First-principles data

Crystal & Space group & System & lab value & Theory & Result \\
\hline
Ba2PtCu & R3m & - & - & optB86b-vdW & volume per atom 35 Å³ per atom \\
SrV4S8 & R3m & - & - & r2SCAN meta-GGA & absorption length at 30.4 nm (TDDFT) 65.0 nm; absorption length at 58.4 nm (TDDFT) 12.3 nm; reflectivity at 30.4 nm (TDDFT) 0.20 %; reflectivity at 58.4 nm (TDDFT) 14.2 % \\
Sc3SnB & Pm-3m & - & volume = 19.10 Å³/atom (diffraction) & r2SCAN meta-GGA & volume per atom 20 Å³ per atom \\
InGeTe3 & P-31m & - & - & HSE06+D3 & volume per atom 30 Å³ per atom \\
PdAg5(010) surface & Cmmm & - & - & r2SCAN meta-GGA & γ_surf 1.0 J m⁻² \\
Cu2FeO4 & Imma & - & - & r2SCAN+U & MFP above which phonons contribute half of κ_L at 300 K from the Boltzmann transport equation with r²SCAN+U 65.8 nm; four-phonon contribution to the total scattering rate of heat-carrying phonons at 300 K (BTE, r2SCAN+U) 8.9 %; enhancement of lattice thermal conductivity by isotopic purification at 300 K (r2SCAN+U) 0.33 % \\
In6Se7 & P21/m & - & - & DFT (PBEsol) & bulk modulus B 40 GPa \\
CuCd2GaTe4 & I-42m & - & - & HSE06+D3 & computed E_g (direct) 1.51 eV; crystal density 6.06 g/cm³; decomposition energy (negative if stable) 22 meV per atom \\
hexagonal La2O2S & P-3m1 & - & formation enthalpy = -3.573 eV/atom (powder, average of compiled experimental values) & r2SCAN+rVV10 & E_form -3.5 eV atom⁻¹ \\
Pt2Cu & Pnma & - & - & r2SCAN, with independent particles & optical constant k of the film at 365 nm 2.90; refractive index n of the film at 365 nm 1.60 \\
Ca2FeTaO6 & P21/m & - & - & r2SCAN meta-GGA & bulk modulus B 172 GPa \\
MnCo3Ge2 & Pmma & - & - & r2SCAN meta-GGA & net spin moment 0.5 μ_B/atom \\
GaAlSb2 & R3m & - & - & a calculation of effective masses (r2SCAN on HSE06's structure, without spin-orbit coupling) & energy of the lowest opposite-spin conduction state above the conduction band minimum 0.00 eV; energy of the next band above the CBM at the same k-point, relative to the CBM 1.12 eV; minimum splitting between the top two valence bands near the VBM 0.00 eV; hole effective mass in the lightest direction 0.31 m₀; maximum eigenvalue of the hole effective-mass tensor 0.39 m₀; energy separation between the VBM and the opposite-spin valence band edge 0.00 eV \\
CsNaTiO3 & Cmcm & - & - & r2SCAN+rVV10 & max. principal κ_L (300 K, BTE, r2SCAN) 8.33 W/(m·K) \\
Pd5Au(151) surface & Cmmm & - & - & r2SCAN+rVV10 & γ_surf 2.0 J m⁻² \\
TbZnSbO & P4/nmm & - & - & r2SCAN meta-GGA & shear modulus of elasticity 32 GPa; elastic modulus 84 GPa \\
LaCo5Ge3 & Pnma & - & - & r2SCAN meta-GGA & net spin moment 0.0 μ_B/atom \\
Ag2GeS3 & Cmc21 & - & band gap = 2.04 eV (powder, UV-vis diffuse reflectance) & HSE06 hybrid DFT & computed bandgap 1.6 eV \\
MgAu2 & Cmcm & - & - & G0W0@r2SCAN & excited-electron lifetime at 2 eV from one-shot GW 16.3 fs; G0W0 electron inelastic scattering length at 2 eV 20.3 nm; G0W0 electron inelastic scattering length at 5 eV 3.72 nm; G0W0 hole lifetime at 2 eV 14.7 fs; inelastic mean free path (IMFP) of 2 eV holes from G₀W₀ 11.6 nm \\
cesium aluminate & Fd-3m & - & - & r2SCAN meta-GGA & crystal density 4.74 g/cm³ \\
Pd3Ge2 & Cmcm & (110) surface & - & r2SCAN+rVV10 & γ_surf 1.4 J m⁻² \\
trititanium pentoxide & C2/m & - & - & r2SCAN+DMFT at 600 K with no U on the anions, paramagnetic, from the conductivity under 0.5 eV & effective plasma frequency ω_p from the DMFT optical spectral weight below 0.5 eV 2.70 eV \\
Ca2PtGe3 & P6/mmm & - & - & r2SCAN meta-GGA & minimum plasma energy over polarizations 2.99 eV; E_p,mid/E_p,max of the three principal plasma energies 0.77; planar-surface α_s 52 %; daylight transmittance at a film thickness of 200 nm 0.00 %; Q_LSP (−ε′/ε″) at 555 nm 0.00; optical reflectance for 555 nm light 46 % \\
monoclinic Nb6C5 & - & - & volume = 12.00 Å³/atom (diffraction) & r2SCAN meta-GGA & volume per atom 12 Å³ per atom \\
perovskite gadolinium scandate(121) surface & - & - & - & r2SCAN meta-GGA & ionization energy 6.3 eV \\
RbAg2Sc3Te6 & C2/m & - & - & r2SCAN meta-GGA & crystal density 5.27 g/cm³; decomposition energy (negative if stable) 4 meV per atom; atomization energy per atom 3.81 eV atom⁻¹ \\
cubic Pb2ScTaO6 & Fm-3m & gap: G0W0 & - & MPB, on r2SCAN with the gap of G0W0@r2SCAN & lower wavelength bound of a waveguide's anomalous-dispersion regime 609 nm \\
Fe2Pd5 & C2/c & (11-3) surface & - & r2SCAN meta-GGA & γ_surf 1.7 J m⁻² \\
TiPd2Al3 & P4/mmm & - & - & r2SCAN meta-GGA & crystal density 6.36 g/cm³; decomposition energy (negative if stable) 29 meV per atom; atomization energy per atom 4.69 eV atom⁻¹; DOS at E_F 0.38 per eV per atom \\
MnSc4S7 & Cm & - & - & r2SCAN meta-GGA & E_form -1.9 eV atom⁻¹ \\
ordered TbTe0.25S0.75(20-23) surface & P63/mmc & - & - & r2SCAN+rVV10 & γ_surf 1.2 J m⁻² \\
tetragonal copper chromite & I41/amd & - & - & r2SCANh & computed bandgap 1.6 eV \\